{"formula": "Co4Al3Si", "sg": "P4/mmm", "xc": "DFT-r2SCAN", "S-wave velocity of the polycrystalline material [km s⁻¹]": 4.329, "elastic-constant Debye temperature TD [K]": 641.6}
{"formula": "Sn2TiSiO6", "sg": "R3", "xc": "optB86b-vdW", "remark": "doubtful: it includes the strain energy of another functional's geometry", "formation energy [eV per atom]": -2.4}
{"formula": "ordered HfSi0.5Ge0.5", "sg": "Amm2", "case": "cell parameters taken from Ti2SiGe", "xc": "PBEsol+SOC", "electronic density of states near the Fermi level (within about 0.2 eV) [states/eV per atom]": 0.197}
{"formula": "BaLa2SnO6", "sg": "R3", "case": "-1.5% [0001] uniaxial strain", "xc": "PET-MAD-S 1.6 (machine-learned potential)", "volume per atom [Å3/atom]": 17}
{"formula": "La3SnO", "sg": "Pm-3m", "case": "ε_biax = +1.6% in the (001) plane", "xc": "DFT-PBEsol", "calculated bandgap [eV]": 0.0}
{"formula": "enargite Cu3AsS4", "case": "+1% (100) biaxial strain, out-of-plane dimension fixed", "xc": "rev-vdW-DF2", "electronic density of states near the Fermi level (within about 0.4 eV) [states/eV per atom]": 0.222}
{"formula": "Sr4SeTe3", "sg": "Cmmm", "xc": "SevenNet-l3i5 (machine-learned potential)", "softest optical mode frequency at q = 0 (negative if unstable) [cm^-1]": 41.63}
{"formula": "W3MoS2Se6", "sg": "P3m1", "case": "+1.5% (0001) biaxial strain, out-of-plane dimension fixed", "xc": "GFN1-xTB (tight binding)", "remark": "doubtful: it relaxed to a cell whose proportions differ from the given one's by over 8%", "E(ε) − E(0) [meV per atom]": 5.108, "half-trace of the in-plane stress tensor (compression negative) [GPa]": 2.862}
{"formula": "AgNiSn", "sg": "P4_2/mmc", "xc": "PET-OMat-S (machine-learned potential)", "remark": "without LO-TO splitting", "top zone-centre optical mode [cm^-1]": 235}
{"formula": "wurtzite cadmium monosulfide", "case": "-1% [0001] uniaxial strain", "xc": "DFT-r2SCAN", "remark": "without LO-TO splitting", "top zone-centre optical mode [cm^-1]": 297, "measured": "CdS (F-43m): highest zone-centre phonon 246 cm⁻¹ (film, 4.1 nm, 100 K, in situ resonant Raman)"}
{"formula": "MgSn2", "sg": "P-62m", "xc": "DFT (LDA)", "volume per atom [Å3/atom]": 24}
{"formula": "LaHgHfSb3", "sg": "P2_1/m", "xc": "DFT-PBEsol", "electronic density of states near the Fermi level (within about 0.4 eV) [states/eV per atom]": 0.401, "Voigt–Reuss–Hill shear modulus [GPa]": 27.36, "Hill Young's modulus EH [GPa]": 72.04, "Poisson's ratio (Voigt–Reuss–Hill average)": 0.317, "longitudinal wave velocity of the polycrystalline aggregate [km s⁻¹]": 3.299, "S-wave velocity of the polycrystalline material [km s⁻¹]": 1.709}
{"formula": "Cd2Mg2S3Se", "sg": "Amm2", "xc": "DFT-PBEsol", "ε(0)": 8}
{"formula": "Li2CaMgBrCl5", "sg": "P1", "xc": "PET-MAD-S 1.6+D3(BJ) (machine-learned potential)", "K0 [GPa]": 33}
{"formula": "lanthanum indium oxide", "sg": "P6_3/mmc", "xc": "DFT-HSE06", "length of lattice vector a [Å]": 3.825, "c-axis lattice parameter [Å]": 12.32, "density ρ [g/cm3]": 6.421, "⟨dNN⟩ [Å]": 2.169}
{"formula": "MgTiRuIr", "sg": "F-43m", "xc": "DFT-r2SCAN", "calculated bandgap [eV]": 0.0}